First-principles data

crystal; symmetry; system; theory; remark; result; lab value
rock salt silver fluoride; -; -; HSE06+D3; -; formation enthalpy -0.97 eV atom⁻¹; formation enthalpy -205 kJ/mol (at 298 K, from a thermochemical table)
monoclinic germanium phosphide; -; -; DFT-PBEsol; -; formation enthalpy -0.02 eV atom⁻¹; formation enthalpy -21 kJ/mol, or -0.109 eV/atom (298.15 K)
cobalt monoboride; Pnma, no. 62; -; optB86b-vdW; -; net spin moment 0.00 μB per atom; -
zero-dimensional perovskite tetracesium lead hexabromide; R-3c, no. 167; -; r2SCAN-L; -; formation enthalpy -1.75 eV atom⁻¹; -
zinc-blende HgSe; F-43m; -; r2SCAN0; -; "G (polycrystalline average) 16.1 GPa; orientation-averaged Young's modulus 44.1 GPa; ν (polycrystalline) 0.367; c11 66.9 GPa; c12 49.5 GPa; c13 49.5 GPa"; shear modulus 14.8 GPa (isotropic average of measured elastic constants), Poisson's ratio 0.361 (isotropic average of measured elastic constants), C11 69 GPa (0 K, 10 MHz ultrasonic pulse-echo), C12 51 GPa (single crystal)
LaVI5O16; P21/c; -; hybrid DFT (HSE06); -; "lattice parameter along the a axis 7.564 Å; cell length b 18.159 Å; lattice parameter c 12.729 Å; angle β between lattice vectors a and c 124.20 deg"; -
rutile SnO2; P42/mnm; on the r2SCAN structure; r2SCAN with independent particles and HSE06's gap, at long wavelengths; -; "refractive index n 1.94; birefringence δ 0.0787"; refractive index 2.1, size of the birefringence 0.096 (cassiterite, at 589 nm, mean value, natural mineral)
elpasolite cesium silver bismuth chloride; -; -; revPBE+D3; -; calculated minimum direct band gap 2.83 eV; -
beta-palladium hydride; -; -; vdW-DF3-opt2; -; volume 8.7 A^3/atom; volume 8.12 Å³/atom (diffraction)
LaAuSb2; P4/nmm, no. 129; -; revPBE; -; "lattice parameter along the a axis 4.507 Å; lattice parameter c 10.690 Å"; a = 4.436, c = 10.432 Å (diffraction)
pyrochlore Cd2Re2O7; -; -; MS2; -; formation enthalpy -1.31 eV atom⁻¹; -
tetragonal Nb5Ge3; -; -; DFT-PBEsol; -; "lattice parameter along the a axis 10.120 Å; lattice parameter c 5.100 Å"; a = 10.14, c = 5.15 Å (W5Si3 type)
beta-gallium oxide; -; -; AM05; -; calculated E_g 2.26 eV; band gap 4.6 eV (β)
cubic dysprosium oxide; -; based on the r2SCAN crystal structure; DD-RSH-CAM; 4f levels left out; calculated E_g 6.89 eV; band gap 4.9 eV (optical edge)
B2 ScPt; -; -; DFT (r2SCAN); -; lattice parameter along the a axis 3.284 Å; a = 3.268 Å
Sb2O5; C2/c; -; rev-vdW-DF2; -; volume 11.8 A^3/atom; volume 11.37 Å³/atom (diffraction)
zinc tungstate; P2/c, no. 13; -; DFT (r2SCAN); -; formation enthalpy -2.12 eV atom⁻¹; formation enthalpy -293 kcal/mol (298 K)
cadmium silicon phosphide chalcopyrite; -; -; r2SCAN0; -; calculated minimum direct band gap 2.79 eV; smallest direct gap 2.75 eV (chalcopyrite, 300 K, A, B, C transitions unresolved, electroreflectance)
Zr2InC MAX phase; -; -; DFT-PBEsol; -; "c33 232 GPa; c44 78.6 GPa; c66 99.2 GPa"; -
Tl4Ta2S11; P-1, no. 2; -; RPBE; it relaxed far from the starting structure; calculated minimum direct band gap 1.70 eV; -
monoclinic bismuth manganite; C2/c, no. 15; -; r2SCAN+U; without LO-TO splitting; top zone-centre optical mode 588 cm-1; highest zone-centre phonon 637.4 cm⁻¹ (300 K, Raman scattering)
Ce3Al; P6_3/mmc, no. 194; -; SCAN; -; "lattice parameter along the a axis 6.720 Å; lattice parameter c 5.356 Å"; a = 7, c = 5.42 Å (polycrystal, X-ray diffraction)
RbAg2SbS4; P3221; -; DFT-PBEsol; -; volume 25.9 A^3/atom; volume 26.49 Å³/atom (diffraction)
AlB2-type uranium diboride; -; -; LAK; -; "lattice parameter along the a axis 3.111 Å; lattice parameter c 4.088 Å"; a = 3.13, c = 3.99 Å (AlB2 type)
Ni3Sn4; C2/m, no. 12; -; PBE0; -; "G (polycrystalline average) 55.4 GPa; orientation-averaged Young's modulus 144 GPa; ν (polycrystalline) 0.296; c11 210 GPa; c12 82.9 GPa; c13 66.6 GPa"; shear modulus 50 GPa (293 K, from Young's modulus and Poisson's ratio measured in compression), Young's modulus 133.3 GPa (298 K), Poisson's ratio 0.33 (monoclinic)
CsLiSO4; Pnma; -; r2SCAN+rVV10; -; volume 15.7 A^3/atom; volume 16.25 Å³/atom (diffraction)
CeRu4Sb12; Im-3, no. 204; -; optB86b-vdW; -; "c33 206 GPa; c44 46.3 GPa; c66 46.3 GPa"; -
beta-dimolybdenum nitride; -; -; revTPSS; -; "G (polycrystalline average) 101 GPa; orientation-averaged Young's modulus 275 GPa; ν (polycrystalline) 0.357; c11 604 GPa; c12 146 GPa; c13 243 GPa"; Mo2N (fcc, Fm-3m): Young's modulus 401 GPa (film, nanoindentation)
Tl4PbTe3; I4/mcm, no. 140; -; DFT (r2SCAN); -; "lattice parameter along the a axis 8.957 Å; lattice parameter c 13.320 Å"; a = 8.849, c = 13.059 Å (diffraction)
B2 TiOs; Pm-3m, no. 221; -; DFT (r2SCAN); -; lattice parameter along the a axis 3.085 Å; a = 3.077 Å (B2)
rutile-type ruthenium dioxide; -; -; hybrid DFT (HSE06); -; top Γ-point phonon frequency ν_max with the long-range dipole-dipole (LO-TO) correction 793 cm-1; -
C16 Zr2Ni; I4/mcm, no. 140; -; DFT (LDA); -; Ni spin moment 0.00 Bohr magnetons; -